According to PBE+D3, ordered AlP0.5As0.5 (space group Pm) has a calculated band gap of 1.33 eV.

Measurements on Ti2ZrO6 (srilankite, Pbcn) find a density of 4.77 g/cm³. At the PBE level, Ti2ZrO6 (space group C222) shows a theoretical density of 2.387 g/cm3, an average distance from each atom to its closest neighbor of 1.837 Å, a cell length a of 5.819 Å, a cell length b of 10.41 Å, a lattice constant c of 6.500 Å and a ⟨dNN⟩ (Ti site, 4-fold coordination) of 1.822 Å.

At the RPBE level, FeIr3Sn4 (space group R3) (+2.4% biaxial strain in the (0001) plane) (remark: not the ground state; doubtful: it includes the strain energy of another functional's geometry) shows a ΔE vs. the undeformed cell of -8.817 meV atom⁻¹.

At the PBEsol level, ordered Zr0.75Hf0.25O2 (space group P-4m2) (remark: doubtful) shows a hole effective mass mh* harmonically averaged over directions of 1.642 m0.

According to PBE+D3(BJ), GaAl3Sr (space group Cccm) (remark: doubtful: it includes the strain energy of another functional's geometry) has a configurational energy (I-4m2 ordering taken as zero) of -2.837 meV atom⁻¹.

At the revTPSS level, ordered Ge0.5Si0.5O2 (space group P321) (remark: doubtful) shows a hole effective mass mh* harmonically averaged over directions of 2.149 m0.

At the r2SCAN level, SnBaN3 (space group Pm-3m) (at 6 GPa) shows a minimum optical phonon frequency ω_min at the Γ point (imaginary modes negative) of 134.3 1/cm.

At the PBEsol+D3(BJ) level, Ga3AlP3As (space group Cm) (+3% biaxial strain in the (001) plane) shows a hole effective mass mh* harmonically averaged over directions of 0.199 m0, a ΔE vs. the undeformed cell of 17.00 meV atom⁻¹ and an average in-plane stress (tensile positive) of 4.282 GPa.

At the LDA level, B2 CsBr (+1.2% biaxial strain in the (110) plane) shows a minimum optical phonon frequency ω_min at the Γ point (imaginary modes negative) of 74.99 1/cm.

According to MACE-MPA-0 (machine-learned potential), Cu4SSeTe2 (space group P3m1) has a shear modulus (VRH average) of 11.88 GPa, a Young's modulus (Voigt–Reuss–Hill average) of 33.26 GPa, a c11 of 66.83 GPa, a c12 of 48.62 GPa, a c13 of 46.07 GPa and a c33 of 87.83 GPa.

Measurements on unstrained PtS2 (P-3m1) find a volume of 18.26 Å³/atom (diffraction). At the LDA level, PtS2 (space group P-3m1) (-1.6% uniaxial strain along [1-100]) shows a mean atomic volume of 16.3 Å³ per atom.

According to GFN1-xTB (tight binding), wurtzite CuCl (-1% uniaxial strain along [1-100]) has a minimum optical phonon frequency ω_min at the Γ point (imaginary modes negative) of 50.61 1/cm.

At the HSEsol level, VSn2ScO6 (space group P4/mmm) shows a calculated band gap of 0.00 eV.

According to PBE+rVV10L+U, WMoO6 (space group Pmm2) (+1.5% uniaxial strain along [001], other dimensions held) (remark: doubtful) has an electron effective mass of 0.25 m0.

According to PBE, MnLiO2 (space group P2/c) (+3% shear strain between [001] and [010]) (remark: doubtful: the differences between the cells may be largely numerical noise or rounding) has a hole effective mass mh* harmonically averaged over directions of 0.858 m0.

According to PBE+D3, AgNaClBr (space group R3m) has a minimum optical phonon frequency ω_min at the Γ point (imaginary modes negative) of 68.42 1/cm.